Simulation summary

In2GaAlS6 in P-6m2, at 1.5 GPa | PET-OMat-S+D3(BJ) (machine-learned potential) | average volume per atom: 20.4 Å³/atom
BaSrTi2O6 in Pmm2, +1% biaxial strain in the (100) plane | rigid-ion Morse (force field) (remark: doubtful) | average volume per atom: 12.6 Å³/atom
trigonal BiSnCuAu in P3m1, #156 | r²SCAN | average volume per atom: 22.2 Å³/atom
rhombohedral B₂NAs in R3m, #160 | GFN1-xTB (tight binding) | average volume per atom: 9.7 Å³/atom
LiIrGa2 in Fm-3m | PET-OMat-S (machine-learned potential) | average volume per atom: 14.2 Å³/atom; vs experiment: volume = 13.53 Å³/atom (diffraction)
orthorhombic Ge₃HfF₁₀ in Pmmm, #47 | GGA-PBE | average volume per atom: 12.5 Å³/atom
monoclinic Al₃Ga₃Au₂Ir₂ in Pm, #6, +0.8% axial strain in the [001] direction | PET-MAD-S 1.6 (machine-learned potential) | average volume per atom: 16.6 Å³/atom
rhombohedral Ti₇CN₆ in R3̄m, #166 | GGA-PBE | average volume per atom: 9.7 Å³/atom